{"compound": "NiWO4", "space_group": "P2/c", "method": "PBEsol+U", "remark": "not the ground state", "largest local spin magnetic moment μ_spin [Bohr magnetons]": 1.800, "experiment": "ordered moment 2.25 μB (single crystal, for Ni, single-crystal neutron diffraction)"}
{"compound": "SrMnF₆", "space_group": "R3̄m, rhombohedral", "system": "S_F, 1 out of 24", "method": "LDA+U", "largest local spin magnetic moment μ_spin [Bohr magnetons]": 2.924}
{"compound": "YScCTe", "space_group": "P6₃mc, hexagonal", "system": "(112̄0)-oriented surface, 5.5 Å thin film", "method": "r²SCAN", "electron affinity [eV]": 3.6}
{"compound": "CaYAuAg", "space_group": "F4̄3m, cubic", "method": "HSE", "mean density of states in a window of roughly ±0.2 eV centred on EF [states/eV per atom]": 0.591, "average Fermi velocity [10⁵ m/s]": 7.056}
{"compound": "Y4N2Te3", "space_group": "C2/m", "system": "(010) surface, 4.0 Å film", "method": "HLE16", "theoretical bandgap energy [eV]": 2.8}
{"compound": "Cd2Zn2S3Se", "space_group": "P2", "system": "neutral Se vacancy, 32-atom cell", "method": "r²SCAN", "average outward movement of the atoms coordinating the defect site [Å]": -0.250, "largest atomic shift in the host crystal [Å]": 0.771}
{"compound": "Zn₄S₂SeTe", "space_group": "P3m1, trigonal", "system": "Se_S (q = 0) (site 2 of 4), calculated in a cell of 48 atoms", "method": "HSE", "theoretical width of the largest electronic gap close to EF [eV]": 1.282, "theoretical electronic gap between occupied and empty levels [eV]": 1.282}
{"compound": "Sc₂SbS", "space_group": "R3̄m, rhombohedral", "system": "(101̄0)-oriented surface, 9.9 Å thin film", "method": "HSE", "remark": "doubtful: it includes the strain energy of another functional's geometry", "surface energy γ [J m⁻²]": 1.1}
{"compound": "Mg4Y5Ag", "space_group": "P4/mmm", "system": "neutral Y vacancy (site 2 of 3), 40-atom cell", "method": "GGA-PBEsol", "mean density of states in a window of roughly ±0.4 eV centred on EF [states/eV per atom]": 1.048}
{"compound": "Be₂Zn₃SSe₄", "space_group": "I4̄m2, tetragonal", "system": "(100)-oriented surface, 5.7 Å thin film", "method": "HISS", "remark": "doubtful: it includes the strain energy of another functional's geometry", "surface energy γ [J m⁻²]": 0.5}
{"compound": "ZrTi₃Sb₂P₂", "space_group": "P3m1, trigonal", "system": "V_Ti (q = 0) (site 2 of 3), calculated in a cell of 32 atoms", "method": "GGA-PBEsol", "mean density of states in a window of roughly ±0.4 eV centred on EF [states/eV per atom]": 0.558}
{"compound": "Cs2NaScH6", "space_group": "Fm-3m", "method": "PET-MAD-S 1.6 (machine-learned potential)", "lowest optical phonon frequency at Γ (imaginary shown as negative) [cm⁻¹]": 83.34}
{"compound": "Rb2IrO2F4", "space_group": "C2/m", "system": "(110) surface, 5.2 Å film", "method": "r²SCAN", "nearest-neighbor distance averaged over all atoms [Å]": 2.104, "distance between the top and bottom atomic planes of the slab [Å]": 3.232, "shortest nearest-neighbor distance [Å]": 1.782}
{"compound": "Nb₂V₃Fe", "space_group": "P6₃/mmc, hexagonal", "system": "(101̄0)-oriented surface, 12.9 Å thin film", "method": "r²SCAN", "work function Φ [eV]": 4.2}
{"compound": "Rb₃Mn₂Br₇", "space_group": "I4/mmm, tetragonal", "system": "(001)-oriented surface, 13.6 Å thin film", "method": "PET-OMat-S (machine-learned potential)", "remark": "not the ground state", "surface energy γ [J m⁻²]": 0.1}
{"compound": "Y3SnTe2", "space_group": "C2/c", "system": "I substituting for Te (site 2 of 2), 1 in 12", "method": "optB88-vdW", "mean density of states in a window of roughly ±0.4 eV centred on EF [states/eV per atom]": 0.373}
{"compound": "Ca₂LaN₂", "space_group": "R3̄m, rhombohedral", "system": "La_Ca (q = 0), relative to the pure elements, supercell of 35 atoms", "method": "DFT-LDA", "remark": "doubtful: it includes the strain energy of another functional's geometry", "formation enthalpy [eV]": -0.6}
{"compound": "Y6PdBi2", "space_group": "P-62m", "system": "(10-10) surface, 7.2 Å film", "method": "HSE", "theoretical bandgap energy [eV]": 0.0}
{"compound": "Li2SnS2Se", "space_group": "Cmc21", "method": "DFT-LDA", "remark": "doubtful: it includes the strain energy of another functional's geometry", "formation energy [eV/atom]": -0.9}
{"compound": "Ti₂VPd₉", "space_group": "P4/mmm, tetragonal", "system": "neutral vanadium antisite on the Ti site, calculated in a cell of 48 atoms", "method": "GGA-PBEsol", "mean density of states in a window of roughly ±0.4 eV centred on EF [states/eV per atom]": 0.676, "degree of spin polarisation around EF [%]": 60.26, "net magnetic moment of the simulation cell (spin only) [Bohr magnetons]": 6.652, "largest local spin magnetic moment μ_spin [Bohr magnetons]": 1.506}
{"compound": "NbOCl2Br", "space_group": "C2", "system": "neutral Nb vacancy, 30-atom cell, from the pure elements", "method": "DFT-LDA", "remark": "doubtful: it includes the strain energy of another functional's geometry", "formation enthalpy [eV]": 10.2}
{"compound": "Hf₅CN₄", "space_group": "I4/mmm, tetragonal", "method": "DFT-LDA", "remark": "doubtful: it includes the strain energy of another functional's geometry", "formation energy [eV/atom]": -2.2}
{"compound": "TaPd₂", "space_group": "Immm, orthorhombic", "method": "rev-vdW-DF2", "mean density of states in a window of roughly ±0.2 eV centred on EF [states/eV per atom]": 0.585, "average Fermi velocity [10⁵ m/s]": 5.147}
{"compound": "HfTaSe₂Te₂", "space_group": "C2/m, monoclinic", "system": "freestanding sheet, 2 layers thick", "method": "optB88-vdW", "work function Φ [eV]": 4.6}
{"compound": "MgPb₂SnSe₄", "space_group": "C2/m, monoclinic", "system": "(010)-oriented surface, 6.3 Å thin film", "method": "HSE", "remark": "doubtful: the run may have ended in a false, metastable or unconverged electronic or spin state", "work function Φ [eV]": 4.3}
{"compound": "SrInBF₆", "space_group": "P1, triclinic", "system": "freestanding sheet, 2 layers thick", "method": "rVV10", "remark": "doubtful", "directionally averaged hole effective mass (harmonic mean) [mₑ]": 1.943}
{"compound": "CaIrInGa₂Al", "space_group": "Pmma, orthorhombic", "system": "Zr_Ca, 1 out of 4", "method": "GGA-PBEsol", "mean density of states in a window of roughly ±0.4 eV centred on EF [states/eV per atom]": 0.231}
{"compound": "RbNa2AuO2", "space_group": "Pnnm", "system": "(001) surface, 10.1 Å film", "method": "HISS+SOC", "E_vac − E_VBM [eV]": 4.1}
{"compound": "In₂Ga₃PAs₄", "space_group": "Imm2, orthorhombic", "system": "(100)-oriented surface, 8.2 Å thin film", "method": "HSE", "surface energy γ [J m⁻²]": 0.6}
{"compound": "KPdH", "space_group": "Cmcm", "system": "(100) surface, 8.2 Å film", "method": "DFT-LDA", "E_vac − E_VBM [eV]": 3.6}
{"compound": "Cd2OTe", "space_group": "I-42d", "system": "(110) surface, 4.1 Å film", "method": "DFT-LDA", "electron affinity [eV]": 4.2}
{"compound": "GeO₂", "space_group": "C2/m, monoclinic", "system": "(001)-oriented surface, 19.6 Å thin film", "method": "AM05", "remark": "doubtful: it includes the strain energy of another functional's geometry", "surface energy γ [J m⁻²]": 0.5}